Computed values

| Compound | Symmetry | Case | Method | Remark | Result | experiment |
|---|---|---|---|---|---|---|
| NbNS | Pmmn | - | r²SCAN | - | formation enthalpy -1.0 eV per atom | - |
| stannite Cu2HgGeS4 | I-42m | - | r²SCAN+rVV10 | without LO-TO splitting | maximum zone-center phonon frequency (no LO-TO splitting) 380 cm-1 | - |
| Ti2Pd3Pt3 | P6_3/mmc | - | GGA-PBEsol | - | current spin polarization (I_maj − I_min)/(I_maj + I_min) 0.0 % | - |
| half-Heusler VFeSb | - | - | r²SCAN | - | formation enthalpy -0.1 eV per atom | - |
| Mg2AuZn3 | P6_3/mmc | - | r²SCAN | - | theoretical density 7.42 g cm⁻³; E_hull (compound itself excluded from the hull) -28 meV/atom; atomisation energy per atom 2.19 eV per atom; DOS at EF 0.25 per eV per atom | - |
| cesium hexafluorotantalate | R-3 | - | HSE06, on the structure from r²SCAN+rVV10, of the electrons alone, at long wavelengths | - | n_HSE06 1.469; Δn (HSE06) 0.019 | - |
| Li2HgGeSe4 | I-42m | - | HSE | - | formation enthalpy -0.8 eV per atom | - |
| RaBaPt2 | P-6m2 | - | r²SCAN | - | mean atomic volume 31 A^3/atom | - |
| Tl2TiO3 | P-1 | - | HSE | - | calculated smallest direct band-gap energy Eg,dir 2.49 eV; calculated fundamental gap including spin–orbit effects 2.22 eV | - |
| Mg2TcRuB2 | F222 | - | r²SCAN | - | formation enthalpy -0.2 eV per atom | - |
| 10H-lead iodide | - | - | r²SCAN+rVV10 | - | phonon-screened binding energy Eb of the lowest-energy exciton 0.0689 eV; radius aX of the lowest-lying exciton (lattice polarisation included) 10.7 angstrom; 90th-percentile phonon energy weighted by contribution to ionic screening 15 meV; relative decrease in lowest-exciton binding energy from ionic screening 47 %; Eb(direct exciton)/ħω(highest polar phonons) 4.53 | - |
| ordered Cs0.5Rb0.5N3 | P4/nbm | - | r²SCAN | - | bulk modulus B 19 GPa | - |
| Ba2Bi | I4/mmm | - | r²SCAN | - | r2SCAN plasma frequency 1.79 eV; ρ(300 K) for 8 nm × 8 nm wire from r2SCAN 136.3 uOhm cm; phonon-limited resistivity at 77 K from the Ziman formula (r2SCAN) 27.80 uOhm cm; r2SCAN relative temperature coefficient of the electron-phonon resistivity, d(ln ρ)/dT, at room temperature 0.34 % per K; r2SCAN Drude scattering time τ at room temperature 13.1 fs; ratio of the resistivity along the least conductive direction to that along the most conductive 12.58 | - |
| Sn2Sb12P7 | P-3 | - | r²SCAN | - | theoretical density 5.08 g cm⁻³; atomisation energy per atom 2.78 eV per atom; DOS at EF 0.369 per eV per atom | - |
| NaCl-type silver iodide | - | - | HSE | - | calculated smallest direct band-gap energy Eg,dir 3.55 eV | AgI (P63mc): band gap 2.8 eV |
| KPbCoO4 | P2/c | - | a learned potential, which relaxed it where DFT didn't | - | volume of the structure optimised with an ML potential alone 14.63 A^3/atom; formation energy (MLIP relaxation, no DFT) -1.288 eV per atom; ML-predicted energy above hull at the ML-relaxed geometry 43 meV/atom | - |
| ZrNiP | Pnma | - | r²SCAN | - | solar absorption efficiency of a flat surface 49 %; plasmonic FOM (−Re ε/Im ε) at 633 nm 0.00; 633 nm reflectivity 50 % | - |
| wurtzite indium arsenide | - | - | HSE | - | formation enthalpy -0.3 eV per atom | InAs (F-43m): formation enthalpy -58.6 kJ/mol (298 K) |
| LiCoS2 | P-3m1 | temperature: 300, bands: hse06, carriers: holes, doping: 19 | AMSET without the carriers' screening of phonons (r²SCAN's bands fitted to HSE06's, with spin-orbit coupling) | - | AMSET-calculated hole mobility μh at room temperature 116 cm²/Vs; AMSET hole mobility along the second-best axis at room temperature 85 cm²/Vs; POP share of the total hole scattering rate at room temperature (pure crystal) 74 %; polar optical phonon scattering rate of holes in the pure crystal at room temperature 15.4 per ps; hole mobility at p = 10¹⁹ cm⁻³ and 300 K (AMSET) 53 cm²/Vs; p-type conductivity at p = 10¹⁹ cm⁻³ and 300 K (AMSET) 84 S/cm | - |
| TlScTe2 | R-3m | temperature: 600, bands: hse06, carriers: electrons, doping: 19 | AMSET without the carriers' screening of phonons (r²SCAN's bands fitted to HSE06's, with spin-orbit coupling) | - | μn at 600 K from AMSET 8 cm²/Vs; electron drift mobility along the second-best axis at T = 600 K from AMSET 12 cm²/Vs; POP share of the total electron scattering rate at 600 K (pure crystal) 97 %; polar optical phonon scattering rate of electrons in the pure crystal at 600 K 259.2 per ps; electron mobility at n = 10¹⁹ cm⁻³ and 600 K (AMSET) 8 cm²/Vs; n-type electrical conductivity from AMSET at a carrier density of 10¹⁹ cm⁻³ and T = 600 K 16 S/cm | - |
| CsTaP2 | I-42d | - | r²SCAN | - | mean atomic volume 35 A^3/atom | - |
| Sc2SnSe4 | Pnma | - | r²SCAN+rVV10 | - | magnetic moment per atom 0.0 μB/atom | - |
| Li2ZnIn | F-43m | - | r²SCAN+rVV10 | - | calculated band gap 0.0 eV | - |
| Tl2FeGaSe4 | P-4m2 | - | r²SCAN+rVV10 | - | mean atomic volume 25 A^3/atom | - |
| LiSc2BeC4 | Immm | - | r²SCAN | - | magnetic moment per atom 0.0 μB/atom | - |
| Li2TlIn | Fm-3m | - | GGA-PBEsol | - | formation enthalpy -0.3 eV per atom | - |
| NiSi4 | R-3m | - | r²SCAN | - | frequency of the highest optical mode at q = 0 neglecting LO–TO splitting 504 cm-1; frequency of the lowest-lying optical mode 41 cm-1; root mean square phonon frequency ω_rms 322 cm-1 | - |
| lithium molybdate | C2/c | - | r²SCAN+rVV10 | - | static dielectric constant κ 13 | Li2MoO4 (R-3): static permittivity 5.5 (ceramic, microwave frequency, sintered at 540 C) |
| Zn3TeO6 | R3 | - | r²SCAN+rVV10 | - | mean atomic volume 11 A^3/atom | Zn3TeO6 (C2/c): volume 11.32 Å³/atom (293 K, diffraction) |
| LiAuS | Cmme | - | r²SCAN | without LO-TO splitting | maximum zone-center phonon frequency (no LO-TO splitting) 373 cm-1 | - |
| Fe3GaH | Pm-3m | - | GGA-PBE | - | current spin polarization (I_maj − I_min)/(I_maj + I_min) -51 %; ω_p²(majority spin) − ω_p²(minority spin) -6.3 eV² | - |
| BaPbBr2F2 | P4mm | - | HSE | - | calculated smallest direct band-gap energy Eg,dir 4.44 eV | - |